{"formula": "TaTiSi₂", "sg": "Cmmm", "case": "+1.6% biaxial strain in the (010) plane", "xc": "r2SCAN", "density of states within about 0.2 eV of the Fermi energy [states/eV per atom]": 0.505, "ΔE vs. the undeformed cell [meV/atom]": 8.581, "average in-plane stress (σxx + σyy)/2 (tensile > 0) [GPa]": 5.640}
{"formula": "YScInN₃", "sg": "P3m1", "case": "+3% biaxial strain in the (0001) plane, other dimensions held", "xc": "PET-OMAD-S (machine-learned potential)", "ΔE vs. the undeformed cell [meV/atom]": 29.10, "average in-plane stress (σxx + σyy)/2 (tensile > 0) [GPa]": 11.68}
{"formula": "CdNiCl4", "sg": "C2/m", "xc": "rVV10", "bulk modulus B0 [GPa]": 29}
{"formula": "α-gallium phosphate", "case": "+4.5% shear strain between [1-100] and [0001]", "xc": "r2SCANh", "calculated Eg (direct) [eV]": 6.124, "lab value": "unstrained GaPO4 (P3121): band gap 7.1 eV"}
{"formula": "Ti₄O₇Te", "sg": "Pmm2", "xc": "HSEsol", "calculated Eg (direct) [eV]": 0.852}
{"formula": "Ge₃Zr₂HfO₉", "sg": "P-3m1", "xc": "PBE", "theoretical density [g/cc]": 5.483, "mean NN distance [angstrom]": 2.085, "length of lattice vector a [angstrom]": 5.869, "cell parameter along the c axis [angstrom]": 7.337, "average distance from the Ge site to its 12 nearest neighbors [angstrom]": 2.899}
{"formula": "Bi₂S₃ (bismuth sulfide)", "case": "atomically thin sheet, -2% biaxial strain in its plane", "xc": "r2SCAN", "mean NN distance [angstrom]": 2.617, "vertical distance between the top and bottom atoms [angstrom]": 6.534, "shortest Bi–neighbor distance in the first coordination shell [angstrom]": 2.597, "longest Bi bond length in the first coordination shell [angstrom]": 3.164}
{"formula": "CdBi₂Sb₂Te₇", "sg": "P3m1", "xc": "rev-vdW-DF2", "remark": "doubtful: the gap is so narrow that the bands may be crossed or inverted", "calculated Eg (direct) [eV]": 0.134}
{"formula": "Pd₂MnNiO₄", "sg": "C2/m", "xc": "PBE", "remark": "doubtful", "maximum site-projected spin moment [Bohr magnetons]": 2.806}
{"formula": "MgLa₂O₄", "sg": "I4/mmm", "case": "+0.75% shear strain between [110] and [001]", "xc": "r2SCAN+D4", "electron effective mass [mₑ]": 0.55}
{"formula": "Ge₃C", "sg": "P3m1", "xc": "PBE+D3(BJ)", "bulk modulus B0 [GPa]": 83}
{"formula": "GeO₂ (germanium dioxide)", "sg": "C222₁", "case": "+2% biaxial strain in the (001) plane, other dimensions held", "xc": "PET-MAD-S 1.6 (machine-learned potential)", "ΔE vs. the undeformed cell [meV/atom]": 2.759, "average in-plane stress (σxx + σyy)/2 (tensile > 0) [GPa]": 1.359}
{"formula": "β-quartz silica", "case": "+2% biaxial strain in the (11-20) plane, other dimensions held", "xc": "r2SCAN", "mean NN distance [angstrom]": 1.624, "shortest Si–neighbor distance in the first coordination shell [angstrom]": 1.621, "longest Si bond length in the first coordination shell [angstrom]": 1.626}
{"formula": "FeCoNi₂", "sg": "Pmm2", "case": "-2% biaxial strain in the (001) plane", "xc": "PBE", "density of states within about 0.2 eV of the Fermi energy [states/eV per atom]": 0.714, "spin polarisation in the vicinity of the Fermi level [%]": -53.94, "maximum site-projected spin moment [Bohr magnetons]": 2.721}
{"formula": "ordered Ta₀.₅Nb₀.₅Co₃", "sg": "P4/mmm", "xc": "LDA", "remark": "without LO-TO splitting", "maximum zone-center phonon frequency (no LO-TO splitting) [cm^-1]": 277}
{"formula": "Li2AgGe", "sg": "Fm-3m", "xc": "LDA", "elastic tensor component C44 [GPa]": 63.15, "Poisson's ratio from the Hill-averaged bulk and shear moduli": 0.313}